Simulation summary

Zn₄ZrP₂Sb₂ (space group P4/mmm, tetragonal) was studied in GGA-PBEsol, where its calculated energy gap equals 0.00 eV.
Within PET-OMat-S (machine-learned potential), Au2Ni3Sn2 (space group Cm) is found to have a bulk modulus of 115 GPa.
Ba₂CdOsO₆ (space group Fm3̄m, cubic) was studied in r²SCAN, where its calculated energy gap equals 0.00 eV.
In3GaP4 (space group P-43m) was studied in PET-OMat-S (machine-learned potential), where its polycrystalline shear modulus in the Voigt-Reuss-Hill approximation equals 33.33 GPa, its polycrystalline Young's modulus (Hill) equals 84.89 GPa, its stiffness matrix element C11 equals 91.68 GPa, its stiffness matrix element C12 equals 47.83 GPa, its stiffness matrix element C44 equals 44.14 GPa and its Poisson's ratio (Hill) equals 0.273.
Within rSCAN, LuSbP (space group C2) (on the lattice of LuSbAs) is found to have an electronic density of states near the Fermi level (within about 0.4 eV) of 0.258 states/eV per atom.
Within PET-OMat-S (machine-learned potential), MnFe (space group P4/mmm, tetragonal) (remark: without LO-TO splitting) is found to have a top zone-centre optical mode of 271 1/cm.
Within LAK, double perovskite Sr₂InTaO₆ (remark: doubtful: it includes the strain energy of another functional's geometry) is found to have an energy relative to the C2/m phase of -4.87 meV atom⁻¹.
Within GFN1-xTB (tight binding), Ti₃NbN₄ (space group R3̄m, rhombohedral) ((0001) in-plane biaxial strain of +4.5%) is found to have a volume of 8.9 Å3/atom.
BaPbZr₂O₆ (space group Pmm2, orthorhombic) ((001) in-plane biaxial strain of +1.5%) was studied in vdW-DF (remark: doubtful), where its average electron effective mass equals 0.71 mₑ.
Within HSE06@PBE, In5AlP6 (space group Pm) (+2% biaxial strain in the (001) plane) is found to have a calculated direct gap Eg,dir of 1.191 eV.
Within GGA-PBEsol, ZrNbSi2 (space group Pm) is found to have an electronic density of states near the Fermi level (within about 0.4 eV) of 0.466 states/eV per atom.
A two-dimensional crystal of In₆TeS₅ (uniaxial ε = -0.75% along the shortest lattice translation) was studied in GGA-PBEsol (remark: doubtful), where its ionization energy equals 6.32 eV.
rhombohedral aluminum carbide ((0001) in-plane biaxial strain of +1.5%) was studied in WC (remark: doubtful), where its average electron effective mass equals 0.34 mₑ.
Within GGA-PBEsol, HfSi2O6 (space group C222) is found to have a calculated energy gap of 4.92 eV.
Within GGA-PBEsol, Na₂PdC₂ (space group P3̄m1, trigonal) ((0001) in-plane biaxial strain of -1%) is found to have a unit-cell edge length a of 4.414 angstrom, a unit cell dimension c of 5.216 angstrom, a ρ_calc of 3.329 g/cm3, an average nearest-neighbor distance ⟨dNN⟩ of 1.942 angstrom, a minimum distance from Pd to its nearest neighbors of 1.973 angstrom and a d_max from Pd to its first coordination shell of 1.973 angstrom. Measurements on unstrained Na2PdC2 (P-3m1) find a = 4.464 Å (powder diffraction).
TaNbIn₂Se₄ (space group P6̄m2, hexagonal) was studied in WC, where its calculated energy gap equals 0.00 eV.